Computed values

Compound  Space group  System  experiment  Theory  Result
Pd2SnGe  Pmn21  -3% uniaxial strain along [100], other dimensions held  -  TPSS  density of states N(E) averaged over approximately E_F ± 0.2 eV 0.240 states/eV per atom
AlCoLa₂O₆  P4/mmm  at 5 GPa  -  PBE  density of states N(E) averaged over approximately E_F ± 0.2 eV 0.310 states/eV per atom; DOS spin polarization near E_F -65.15 %; maximum site-projected spin moment 0.538 Bohr magnetons
GaB₂N₂P  P3m1  -  -  PBEsol  a-axis length 3.005 angstrom; unit cell dimension c 7.423 angstrom; mass per unit volume 4.300 g/cc; mean distance to the closest neighbouring atom 1.749 angstrom
tetragonal SRO  I4/mcm  -  SrRuO3 (Pnma): volume 12.08 Å³/atom (diffraction)  PET-OMat-S (machine-learned potential)  volume 12.4 Å³ per atom